DFT results

orthorhombic Zn$_4$AgPtLa$_2$ (No. 38)
functional: HSE12
calculated band gap: 0.00 eV

rhombohedral Ca$_2$SeTe (No. 166)
functional: GGA-PBEsol
ΔE$_f$: -1.84 eV atom⁻¹

rhombohedral Sn$_2$Ge$_3$ (No. 166)
functional: r²SCAN
electronic density of states near the Fermi level (within about 0.2 eV): 0.064 states/eV per atom

orthorhombic MoTiGe$_2$Si$_2$ (No. 38), +1% [001] uniaxial strain
functional: GGA-PBEsol
lowest zone-centre optic mode frequency (negative when imaginary): 135.1 1/cm

orthorhombic SiSe2 (Ibam)
functional: r2SCAN+D3(BJ)
average volume per atom: 28.0 Å³ per atom
measured: volume = 28.25 Å³/atom (diffraction)

hexagonal Zn$_3$Pt$_2$Mg (No. 191)
functional: mBEEF
ΔE$_f$: -0.54 eV atom⁻¹

rhombohedral PbGe$_3$ (No. 160)
functional: PET-MAD-S 1.6 (machine-learned potential)
average volume per atom: 27.6 Å³ per atom

tetragonal Sn$_2$In (No. 139)
functional: optB86b-vdW
electronic density of states near the Fermi level (within about 0.2 eV): 0.496 states/eV per atom
average v$_F$: 10.76 10⁵ m/s